Simulation summary

3R-molybdenum(IV) selenide (space group R3m)
functional: r2SCAN+rVV10
mean linear CTE at 300 K: 8.0 ppm/K
average linear thermal expansion coefficient between 300 and 1000 K: 8.4 ppm/K
αL (full QHA, 300 K): 8.5 ppm/K
mode-averaged Grüneisen parameter ⟨γ⟩ at T = 300 K: 0.47
thermal pressure slope αV·KT at 300 K: 0.86 MPa/K
ΔVZP/V_static: 0.29 % of volume
experiment: MoSe2 (P63/mmc): linear thermal expansion coefficient = 7.2 10⁻⁶/K (in the basal plane, 293 to 1073 K, X-ray diffraction)

hexagonal copper(I) ferrite
functional: r2SCAN+U
mean linear CTE at 300 K: 6.1 ppm/K
average linear thermal expansion coefficient between 300 and 1000 K: 7.5 ppm/K
αL (full QHA, 300 K): 6.2 ppm/K
mode-averaged Grüneisen parameter ⟨γ⟩ at T = 300 K: 0.93
thermal pressure slope αV·KT at 300 K: 2.7 MPa/K
ΔVZP/V_static: 0.69 % of volume

L12 Rh3Nb
functional: DFT (r2SCAN)
mean linear CTE at 300 K: 7.9 ppm/K
average linear thermal expansion coefficient between 300 and 1000 K: 8.3 ppm/K
αL (full QHA, 300 K): 8.3 ppm/K
electronic component αe of the coefficient of thermal expansion: 0.1 ppm/K
mode-averaged Grüneisen parameter ⟨γ⟩ at T = 300 K: 2.33
thermal pressure slope αV·KT at 300 K: 6.4 MPa/K

Cu2InGaSe4 (space group I-4)
functional: DFT (r2SCAN)
mean linear CTE at 300 K: 9.4 ppm/K
average linear thermal expansion coefficient between 300 and 1000 K: 9.9 ppm/K
αL (full QHA, 300 K): 9.9 ppm/K
mode-averaged Grüneisen parameter ⟨γ⟩ at T = 300 K: 1.06
thermal pressure slope αV·KT at 300 K: 1.8 MPa/K
ΔVZP/V_static: 0.43 % of volume